| crystal | symmetry | case | functional | remark | result | measured |
|---|---|---|---|---|---|---|
| dicobalt phosphide (Co2P) | #225 | +0.75% biaxial strain in the (001) plane | DFT (LDA) | - | volume per atom 11.0 Å^3/atom | unstrained Co2P (Pnma): volume = 10.92 Å³/atom (diffraction) |
| NaCl-type gallium nitride | - | - | DFT-r2SCAN | - | compression modulus 246 GPa | bulk modulus = 208 GPa (NaCl type, bulk material, high-pressure phase, high-pressure X-ray diffraction) |
| In2GaAlO6 | #146 | +1.2% biaxial strain in the (0001) plane | SevenNet-l3i5 (machine-learned potential) | - | volume per atom 11.4 Å^3/atom | - |
| fcc lead | - | - | DFT-PBE | - | second-order elastic constant C44 17.16 GPa | C44 = 14 GPa (fcc, single crystal) |
| AlSn | #156 | - | DFT-PBEsol | doubtful | mean Fermi speed 10.09 10⁵ m/s | - |
| HgZnS2 | #160 | +2% biaxial strain in the (0001) plane | PET-OMat-S (machine-learned potential) | - | E_strain 6.007 meV/atom; average in-plane normal stress (+ tensile, − compressive) 2.003 GPa | - |
| lithium bismuthate (LiBiO3) | #167 | - | DFT-PBEsol | - | shear modulus (VRH average) 64.25 GPa; VRH-averaged elastic modulus E 162.7 GPa; second-order elastic constant C11 206.2 GPa; second-order elastic constant C12 75.99 GPa; second-order elastic constant C13 79.09 GPa | - |
| B1 silver bromide | - | at 4 GPa | DFT-r2SCAN | - | volume per atom 22.5 Å^3/atom | AgBr (Fm-3m) at ambient pressure: volume = 24.04 Å³/atom (diffraction) |